Calculations on rock salt ZnO (space group #225) (under +4.5% shear between [110] and [001]) with HSE06@PBE yield a calculated smallest valence-to-conduction band gap at the same k-point of 3.215 eV. When unstrained ZnO (P63mc) is measured, the band gap is 3.2 eV (300 K). Calculations on Mo2S3Se (space group C2/m) (+1.6% biaxial strain in the (100) plane) with PET-MAD-S 1.6+D3(BJ) (machine-learned potential) yield a mean atomic volume of 19.1 Å3/atom. Calculations on ilmenite NaSbO3 (space group #148) (-1% (0001) biaxial strain) with PET-OMat-S (machine-learned potential) yield a mean atomic volume of 13.4 Å3/atom. Experimentally, unstrained NaSbO3 (R-3) has a volume of 12.92 Å³/atom (diffraction). Calculations on M'-YTaO4 (space group #13) (under an applied pressure of 5 GPa) with PBE yield an electron effective mass of 1.72 m0. With PBEsol, we obtain for monoclinic TiCrN2 (space group #10) (under +4.5% shear between [001] and [010]) a calculated electronic band gap of 0.00 eV. With GFN1-xTB (tight binding), we obtain for hexagonal MoRu9 (space group #187) (-0.5% (0001) biaxial strain) a strain energy of 0.872 meV per atom and a mean in-plane stress σ∥ (positive = tensile) of -2.173 GPa. With MACE-MPA-0 (machine-learned potential), we obtain for orthorhombic TaTi3Si2Ge2 (space group #47) (ε_[010] = +1.5%, uniaxial) a mean atomic volume of 15.9 Å3/atom. Calculations on a sheet of W3S5Se (+1.5% uniaxial strain along a shortest lattice vector) with r2SCAN yield a calculated smallest valence-to-conduction band gap at the same k-point of 1.795 eV. With PET-OMat-S (machine-learned potential), we obtain for Ba2HfS4 (space group I4/mmm) a mean atomic volume of 27.9 Å3/atom. With PBE, we obtain for trigonal BaSr2MgGe2O8 (space group #164) a shear modulus (VRH average) of 51.18 GPa, a Young's modulus (Voigt–Reuss–Hill average) of 128.7 GPa, an elastic stiffness coefficient c11 of 149.0 GPa, an elastic stiffness coefficient c12 of 55.89 GPa and an elastic stiffness coefficient c13 of 40.35 GPa. Calculations on monoclinic CdMnS2 (space group #8) with PET-OMat-S+D3(BJ) (machine-learned potential) yield a mean atomic volume of 23.1 Å3/atom. With GW (G0W0@PBEsol), we obtain for β-SiC (under an applied pressure of 6 GPa) a calculated electronic band gap of 2.23 eV. In experiments on SiC (β (cubic, diamond-type), F-43m) at ambient pressure, the band gap is 2.2 eV. Calculations on tetragonal NaKNiF4 (space group #107) (-2.4% (001) biaxial strain) with PBEsol yield a net spin moment of 0.29 μ_B/atom. Calculations on rhombohedral Mo6SnS8 (space group #148) with PBE (remark: doubtful) yield a N(E) within ~0.4 eV of EF of 0.470 states/eV per atom. With PET-OMat-S (machine-learned potential), we obtain for orthorhombic TaRuIrCo (space group #47) a mean atomic volume of 14.0 Å3/atom. Calculations on Sn3NiTe4 (space group R3m) (on the lattice of Pt3NiTe4) with LDA yield a calculated electronic band gap of 0.00 eV. Calculations on Nb2AsP (space group Imm2) (+1.5% uniaxial strain along [001]) with PBE (remark: doubtful) yield a N(E) within ~0.2 eV of EF of 0.210 states/eV per atom. Calculations on WMoTe4 (space group P-6m2) (+1% biaxial strain in the (0001) plane) with optB88-vdW yield an electron effective mass of 0.83 m0. Calculations on rhombohedral AlB4Sb5 (space group #160) with PET-MAD-S 1.6 (machine-learned potential) yield a minimum optical phonon frequency ω_min at the Γ point (imaginary modes negative) of 48.60 cm^-1. Calculations on wurtzite AlSb (space group #186) with r²SCAN+D4 yield a mean atomic volume of 29.2 Å3/atom. Experimentally, AlSb (F-43m) has a volume of 28.86 Å³/atom (diffraction). With vdW-DF-cx, we obtain for Zr2S3Se (space group P3m1) a hole conductivity effective mass (directional harmonic mean) of 0.302 m0. With PBE+D3(BJ), we obtain for rhombohedral MnBi2Te4 (space group #166) (ε_[11-20] = -1.5%, uniaxial) a net spin moment of 0.71 μ_B/atom. With PBEsol, we obtain for orthorhombic FePtPdNi (space group #47) a net spin moment of 1.19 μ_B/atom. Calculations on monoclinic GeSn2N4 (space group #11) (+1% (001) biaxial strain) with PBEsol yield a calculated smallest valence-to-conduction band gap at the same k-point of 0.267 eV. With AM05, we obtain for tetragonal SrAl2SnO6 (space group #121) a calculated smallest valence-to-conduction band gap at the same k-point of 0.953 eV. Calculations on a 2D sheet of Hf3TiSe8 (ΔL/L0 = +1% along the in-plane direction orthogonal to a shortest lattice vector, other dimensions clamped) with rev-vdW-DF2 (remark: doubtful: the gap is so narrow that the bands may be inverted) yield an electron effective mass of 0.42 m0. Calculations on Ga3P2As (space group P3m1) (+0.8% biaxial strain in the (0001) plane) with CHGNet 0.3.0+D3(BJ) (machine-learned potential) yield a mean atomic volume of 21.0 Å3/atom. Calculations on tetragonal TiGeO4 (space group #115) with PBE yield a mean atomic volume of 10.3 Å3/atom. With HSE06, we obtain for trigonal In6As5N (space group #157) (+2.4% (0001) biaxial strain) a calculated electronic band gap of 0.00 eV. Calculations on monoclinic Co4GeSi3 (space group #4) with PBEsol yield a calculated electronic band gap of 0.00 eV. Calculations on rhombohedral K3CO3F (space group #167) (-2% (10-10) biaxial strain) with MACE-MPA-0 (machine-learned potential) yield a strain energy of 1.995 meV per atom and a mean in-plane stress σ∥ (positive = tensile) of -0.972 GPa. With PBEsol, we obtain for orthorhombic Ba2LaCu2TlO7 (space group #25) (ε_[001] = +1%, uniaxial) (remark: doubtful) a N(E) within ~0.4 eV of EF of 0.159 states/eV per atom.